Simulation summary

LDA gives a sheet of Ni2SnTe2 (two layers, parallel, Te over Te) a calculated band-gap energy of 0.00 eV.
HSE06 gives W2B3 (Cmcm) a cell volume per atom of 9.3 Å³/atom.
PBEsol gives Ti3GeN (Cmcm, no. 63) a bulk elastic modulus of 181 GPa.
r2SCAN gives AuAlSn (P42/mmc) (1 + 1 superlattice) a cell volume per atom of 21.6 Å³/atom.
PBEsol predicts that Rh2BiSbS2 (P21, no. 4) (4 + 4 superlattice) has a cell volume per atom of 18.7 Å³/atom.
PET-MAD-S 1.6 (machine-learned potential) gives ordered Cd0.75Mg0.25Se0.5S0.5 (R3m, no. 160) (4 + 4 superlattice) a cell volume per atom of 26.4 Å³/atom.
r2SCAN gives niobium diarsenide (C2/m, no. 12) a cell volume per atom of 18.2 Å³/atom. In the lab, NbAs2 (C2/m) shows a volume of 18.01 Å³/atom (295 K, diffraction).
r2SCAN predicts that InCu5 (P-3m1) has a density of states within about 0.4 eV of the Fermi energy of 0.294 states/eV per atom.
HSEsol gives a sheet of tantalum(IV) selenide (two layers, parallel, Se over a deeper Se) a density of states within about 0.2 eV of the Fermi energy of 0.470 states/eV per atom.
PET-MAD-S 1.6 (machine-learned potential) gives Hf2Zr2CN2 (I-4m2, no. 119) (1 + 1 superlattice) a cell volume per atom of 13.9 Å³/atom.
PBEsol gives CoAgCu4 (Amm2, no. 38) (1 + 1 superlattice) a ΔEf of 0.20 eV per atom.
PET-OMat-S (machine-learned potential) gives Sr2Ni4GaGe (Pmm2, no. 25) (1 + 1 superlattice) a cell volume per atom of 19.5 Å³/atom.